Al4PAsSb2 (No. 38), at 1 GPa by B3PW91 → volume 25.0 A^3/atom
C5H4N2Se2 (No. 11), -1% biaxial strain in the (010) plane by r²SCAN+D3(BJ) → longest H–neighbour distance in the first coordination sphere 1.085 angstrom, strain along the (010) plane normal 0.513 %
CoPt4Ni2Cu (No. 99) by r²SCAN → elastic constant C13 180.4 GPa, elastic constant C33 284.7 GPa, elastic constant C44 118.9 GPa, maximum site-projected spin moment 2.220 Bohr magnetons, polycrystalline Poisson's ratio ν (Hill average) 0.316, polycrystalline longitudinal sound velocity 4.695 km/s
LaSO (Cmce), -2.4% biaxial strain in the (010) plane by r²SCAN (remark: doubtful) → hole effective mass (harmonic mean over directions) 1.012 m0
K2NiF4-type Sr2RuO4, at 15 GPa by r²SCAN → a 3.759 angstrom, unit-cell edge length c 12.42 angstrom, density 6.438 g cm⁻³, average nearest-neighbor distance 2.056 angstrom, d_min(O–first shell) 1.880 angstrom, longest O–neighbour distance in the first coordination sphere 2.041 angstrom; vs expt.: Sr2RuO4 (I4/mmm) at ambient pressure: a = 3.872, c = 12.746 Å (295 K, synchrotron powder XRD); Sr2RuO4 (K2NiF4 type, I4/mmm) at ambient pressure: density = 5.911 g/cm³
CrN (No. 139) by HSE → magnetization M 0.00 μ_B/atom
FePt2Zn (P4/mmm), +2.4% biaxial strain in the (001) plane by MACE-MPA-0 (machine-learned potential) → strain energy 11.18 meV/atom, mean in-plane stress σ_∥ (positive = tensile) 4.863 GPa
BaAg2SiO3Se (No. 35) by MACE-MPA-0+D3(BJ) (machine-learned potential) (remark: doubtful: it relaxed to a cell whose proportions differ from the given one's by over 8%) → volume 17.5 A^3/atom
Sr2InBi5 (No. 139), started as I4/mmm by rVV10 → formation energy from the elements -0.44 eV per atom
YSc2AlN4 (C2/m), +1% biaxial strain in the (010) plane by GGA-PBEsol → calculated minimum direct band gap 1.176 eV
CuAu-ordered Ga2PAs (No. 115), +1% biaxial strain in the (001) plane by GGA-PBEsol → volume 21.6 A^3/atom
SnZnGe2O6 (No. 146), R3 order with 29% unlike pairs by GGA-PBEsol → volume 11.0 A^3/atom
La2YCu3O6 (C2/m), -1.5% biaxial strain in the (001) plane by GGA-PBEsol (remark: doubtful) → average electron effective mass 0.70 m0
Rb2RuF6 (No. 164), on the lattice of Cs2RuF6 by mBEEF → magnetization M 0.22 μ_B/atom
K2H2Te (C2/c) by HSE → Debye temperature Θ_D from the average sound velocity 154.8 K
FePdSe4 (No. 12), spins parallel by MS1 → maximum site-projected spin moment 1.158 Bohr magnetons
Ga4B3As7 (R3m), +1% biaxial strain in the (0001) plane by GGA-PBEsol → volume 19.0 A^3/atom
Ir4Ru5 (No. 139) by PET-OMat-S (machine-learned potential) → volume 14.1 A^3/atom
Mg2Hg4SSe5 (No. 156) by r²SCAN → volume 27.9 A^3/atom
Ag2ZnF4 (No. 39) by PET-MAD-S 1.6 (machine-learned potential) → formation energy from the elements -1.63 eV per atom
PtSbS (P213), at 2 GPa by HSE → mean density of states in a window of roughly ±0.4 eV centred on E_F 0.333 states/eV per atom
C8H8OSe2 (P-1), at 2 GPa by SevenNet-l3i5+D3(BJ) (machine-learned potential) → volume 9.6 A^3/atom
CaGa2Se2Te2 (Cccm) by HSE → volume 28.8 A^3/atom
Mn2SiGe (No. 4) by PET-OMat-S (machine-learned potential) → lowest ω_opt(Γ) (< 0 if imaginary) 136.9 cm-1